Crystal & Space group & Case & experiment & Functional & Remark & Calculated direct band gap [eV] \\
\hline
KLaPdO3 & C2/m & +1.6% biaxial strain in the (010) plane & - & DFT (PBE) & - & 0.920 \\
hexagonal W$_{3}$MoSe$_{8}$ & P-6m2, no. 187 & - & - & r²SCAN+rVV10 & - & 1.322 \\
Ba2YTaS6 & Fm-3m & at 4 GPa & - & PBE0@PBE & - & 1.960 \\
orthorhombic TeF$_{4}$ & P2$_{1}$2$_{1}$2$_{1}$, no. 19 & - & - & PBEsol+D3(BJ) & - & 3.776 \\
Ga4TeSe2S & P3m1 & +1.5% biaxial strain in the (0001) plane & - & HSE06 hybrid DFT & - & 1.082 \\
PbZrO3 & Amm2 & - & - & DFT (PBE) & - & 2.903 \\
14H-SiC & P3m1 & -0.8% uniaxial strain along [1-100] & unstrained SiC (cubic, F-43m): smallest direct gap = 6.0 eV (300 K) & r2SCAN meta-GGA & - & 3.322 \\
rutile SnO$_{2}$ & - & - & band gap = 3.8 eV (rutile, powder, UV-vis-NIR diffuse reflectance) & GLLB-SC & - & 3.343 \\
trigonal Se & P3$_{1}$21, no. 152 & - & smallest direct gap = 1.95 eV (at an unstated temperature) & PBE+D3 & - & 0.615 \\
moganite (SiO$_{2}$) & - & +2% strain applied along the [001] axis & unstrained SiO2 (P42/mnm): optical gap = 8.75 eV (single crystal, 290 K, optical absorption threshold) & DFT (PBEsol) & - & 5.832 \\
4H-Si & - & ε$_{biax}$ = +1% in the (11-20) plane & unstrained Si (phase not stated): smallest direct gap = 3.4 eV (4.2 K, at Γ point) & PBE0 & - & 2.634 \\
orthorhombic PbPdS$_{2}$ & Imma, no. 74 & - & - & PW91 & doubtful: the gap is so narrow that the bands may be crossed or inverted & 0.068 \\
HfZr2TiO8 & C222 & -1% uniaxial strain along [100] & - & r2SCAN meta-GGA & - & 3.459 \\
orthorhombic Al$_{4}$P$_{3}$As & Amm2, no. 38 & - & - & HSE06@PBE & - & 2.155 \\
monoclinic CdZn$_{4}$O$_{5}$ & Cm, no. 8 & - & - & DFT (PBE) & - & 0.527 \\
ferroelectric orthorhombic HfO$_{2}$ & - & ε$_{biax}$ = +2% in the (001) plane & unstrained HfO2 (phase not stated): smallest direct gap = 5.9 eV & PBE0@PBE & - & 7.305 \\
rhombohedral H$_{2}$HfWO$_{6}$ & R-3, no. 148 & - & - & DFT (PBE) & - & 2.558 \\
orthorhombic SeO$_{2}$ & Pmc2$_{1}$, no. 26 & - & - & r²SCAN+rVV10 & - & 4.112 \\
orthorhombic HfZr$_{2}$SiO$_{8}$ & Amm2, no. 38 & - & - & HSE06 hybrid DFT & - & 5.216 \\
monoclinic Nb$_{2}$O$_{5}$ & P2/m, no. 10 & - & Nb2O5 (orthorhombic, Pbam): band gap = 3.5 eV & WC & - & 2.522 \\
orthorhombic B$_{4}$P$_{2}$AsSb & Pmm2, no. 25 & - & - & PBEsol0 & - & 2.137 \\
tetragonal La$_{2}$CdSe$_{4}$ & I-42d, no. 122 & - & - & HSE06 hybrid DFT & - & 1.931 \\
MgSn2O3 & Cmc21 & - & - & HSE06@PBE & - & 2.373 \\
VReS4 & - & sheet, +2% biaxial strain in its plane & - & AM05 & - & 1.266 \\
cubic RbPbI$_{3}$ & Pm-3m, no. 221 & - & - & r2SCAN meta-GGA & - & 1.657 \\
monoclinic TiSi$_{2}$O$_{6}$ & C2, no. 5 & -1% strain applied along the [010] axis & - & B3LYP & - & 6.436 \\
tetragonal CsPbCl$_{3}$ & I4/mcm, no. 140 & keeping the CsPbBr$_{3}$ lattice & - & HSE06@PBE & - & 3.277 \\
Os2P2NCl & Pc & -0.75% uniaxial strain along [010] & - & DFT-LDA & - & 0.506 \\
NaCl-type LiI & - & 4 GPa & LiI (rock salt, Fm-3m) at ambient pressure: band gap = 6.1 eV (mostly low-temperature values) & GW (G0W0@PBE) & - & 6.569 \\
SnSiO4 & P2 & +2.4% biaxial strain in the (010) plane & - & HSE06 hybrid DFT & - & 3.868 \\
tetragonal CdZnS$_{2}$ & P-4m2, no. 115 & -4.5% strain applied along the [100] axis & - & r2SCAN meta-GGA & - & 1.751 \\
tetragonal LuTaO$_{4}$ & P-4m2, no. 115 & - & - & DFT (PBE) & - & 2.732 \\